MgBiF6 (space group P-31c) was studied in r2SCAN, where its theoretical minimum direct band gap equals 0.67 eV and its theoretical Eg (with SOC) equals 0.41 eV.
Within HSE06, DyGdH2Br4 (space group P-6m2) (remark: 4f levels left out) is found to have a theoretical minimum direct band gap of 4.60 eV.
CaZnS2O8 (space group C2/m) was studied in HSE06, where its theoretical minimum direct band gap equals 7.23 eV and its theoretical Eg (with SOC) equals 7.09 eV.
Sr4PBr5 (space group C2/m) was studied in HSE06, where its theoretical minimum direct band gap equals 2.80 eV and its theoretical Eg (with SOC) equals 2.78 eV.
AgNbO3 (space group Pm-3m) was studied in HSE06, where its theoretical minimum direct band gap equals 3.02 eV and its theoretical Eg (with SOC) equals 2.70 eV. Experiment gives AgNbO3 (Pbcm) a band gap of 2.8 eV (polycrystal, UV-vis absorption). Experiment gives AgNbO3 (perovskite) a band gap of 2.8 eV.
Within HSE06, La3SbO7 (space group P-1) is found to have a theoretical minimum direct band gap of 4.88 eV, a theoretical Eg (with SOC) of 4.80 eV and a theoretical direct band gap with SOC of 4.87 eV.
Within HSE06, CrKS3 (space group Immm) is found to have a theoretical minimum direct band gap of 2.10 eV and a theoretical Eg (with SOC) of 1.87 eV.
Ti3Fe7O15 (space group Cc) was studied in HSE06, where its theoretical minimum direct band gap equals 1.33 eV.